DFT results

## Ir2MnGa [P4/mmm]
DFT (r2SCAN) results
average DOS within approximately ±0.2 eV of the Fermi level: 0.520 states/eV per atom
average electron speed at the Fermi level: 3.835 10⁵ m/s
spin polarization around the Fermi energy: 76.08 %
largest on-site spin moment: 3.907 μ_B

## gamma-InSe [R3m], -3% biaxial strain in the (0001) plane, other dimensions held
HSE06+D3(BJ) results
calculated direct gap Eg,dir: 1.642 eV
elastic strain energy: 17.03 meV per atom
average in-plane stress (tensile positive): -3.483 GPa
experimental value: unstrained InSe (rhombohedral, R3m): smallest direct gap = 1.35 eV

## FePtNi10 [C2/m], -2.4% uniaxial strain along [010]
HISS results
average DOS within approximately ±0.4 eV of the Fermi level: 0.184 states/eV per atom
spin polarization around the Fermi energy: 5.16 %
largest on-site spin moment: 3.491 μ_B
elastic strain energy: 2.616 meV per atom
uniaxial stress (+ tensile, − compressive): -3.131 GPa

## AlTe [R-3m], +0.75% biaxial strain in the (0001) plane
evGW0@r²SCAN results
calculated direct gap Eg,dir: 2.540 eV

## GaRh2V [P4/mmm, no. 123]
HISS results
average DOS within approximately ±0.2 eV of the Fermi level: 0.452 states/eV per atom
average electron speed at the Fermi level: 6.331 10⁵ m/s

## AuInTe2 [P1], +0.8% biaxial strain in the (001) plane
DSH results
calculated VBM–CBM gap: 1.64 eV

## PbCl2-type BaF2
DFT (LDA) results
V/N: 16.7 Å^3/atom
experimental value: BaF2 (Fm-3m): volume = 19.86 Å³/atom (diffraction)

## corundum-type In2S3
r²SCAN+rVV10 results
V/N: 22.1 Å^3/atom
experimental value: volume = 21.83 Å³/atom (diffraction)

## NiPdAu2In8 [I4/mmm], on the lattice of NiPdAu2Sn8
hybrid DFT (HSE06) results
average DOS within approximately ±0.4 eV of the Fermi level: 0.330 states/eV per atom

## SnPbSSe [R3m, no. 160], at 2 GPa
rev-vdW-DF2 results
frequency of the lowest Γ-point optical mode (negative values denote imaginary frequencies): 43.50 cm-1

## ordered Al2As0.5Sb0.5Bi [P2/m, no. 10], at 2 GPa
PET-MAD-S 1.6 (machine-learned potential) results
frequency of the lowest Γ-point optical mode (negative values denote imaginary frequencies): 19.83 cm-1

## ordered In0.25Al0.75P0.75Sb0.25 [Pmm2, no. 25], -3% biaxial strain in the (001) plane
DFT (LDA) results
V/N: 22.4 Å^3/atom